AlIn$_{3}$N$_{3}$As (No. 6), Te-for-As substitution (Te$_\text{As}$), substituted fraction x = 1/4 by DFT-LDA (remark: doubtful: it includes the strain energy of another functional's geometry) => substitution energy 0.55 eV
Mg6SiO8 (Fm-3m), Sb substituting for Mg, 1 in 12 by DFT-LDA (remark: doubtful) => net spin moment of the cell 0.268 μB, largest spin moment on one atom 0.062 μB
Zn$_{4}$AgLa$_{5}$ (No. 123), (110) face, 10.5-Å-thick slab by HSE06 hybrid DFT (remark: doubtful: the cells may differ in a second way, such as a distortion that only some of them made, so their differences needn't come from the stated change) => density of states within about 0.2 eV of the Fermi level 0.713 states/eV per atom
AuMn$_{2}$C (No. 166), (11$\bar{2}$0) face, 7.2-Å-thick slab by DFT (PBEsol) => net moment 1.27 μB per atom
PtIr$_{5}$Sc$_{6}$ (No. 65), (010) face, 13.3-Å-thick slab by DFT-LDA => work function 3.82 eV
lithium orthoantimonate (No. 13), (010) face, 12.2-Å-thick slab by DFT (PBEsol) => ionization potential 6.19 eV
scheelite-type BaMoO4 (I41/a), Ga substituting for Mo, 25% Ga by r2SCAN0 => calculated widest gap near the Fermi level 2.411 eV, calculated gap between filled and empty levels 1.505 eV, net spin moment of the cell 3 μB, largest spin moment on one atom 0.803 μB [lab value: BaMoO4 (I41/a): optical gap 4.43 eV (at an unstated temperature, by optical absorption, on a single crystal)]
TaCu2Zn3 (P4/mmm), (110) surface, 4.0 Å film by HSEsol+SOC (remark: doubtful) => density of states within about 0.2 eV of the Fermi level 0.366 states/eV per atom
ZrSnSSe3 (P1) by rVV10 => calculated band gap 0.00 eV
RuW$_{4}$V$_{5}$ (No. 123), (110) face, 8.6-Å-thick slab by HSE06 hybrid DFT => work function 4.87 eV
Al$_{3}$In$_{2}$As$_{3}$Sb$_{2}$ (No. 44), P-for-Sb substitution (P$_\text{Sb}$) (next to 4 Al), substituted fraction x = 1/10 by BEEF-vdW (remark: doubtful: it includes the strain energy of another functional's geometry) => substitution energy -0.81 eV
Ni$_{7}$Ti$_{5}$ (No. 164) by DFT (PBEsol) => density of states within about 0.4 eV of the Fermi level 1.248 states/eV per atom, shear modulus (Hill average) 79.16 GPa, Young's modulus (Hill average) 208.4 GPa, elastic constant C11 325.8 GPa, elastic constant C12 121.0 GPa, elastic constant C13 123.6 GPa
AuV (No. 11) by HISS => density of states within about 0.2 eV of the Fermi level 0.513 states/eV per atom, mean Fermi velocity 5.268 10⁵ m/s
ordered In$_{3}$Se$_{3.5}$S$_{0.5}$ (No. 166), middle pair by DFT-LDA => density of states within about 0.4 eV of the Fermi level 0.181 states/eV per atom
LaPtPdIn (P-6m2) by DFT (PBEsol) => volume 21.3 Å³ per atom
InPd$_{5}$Sb (No. 123), Co-for-Pd substitution (Co$_\text{Pd}$) (12-fold site), substituted fraction x = 1/20 by r2SCAN meta-GGA => lattice constant a 4.069 Å, lattice constant c 7.290 Å, mean distance from the doped site to its 12 nearest neighbours 2.818 Å, change in volume per atom -0.248 %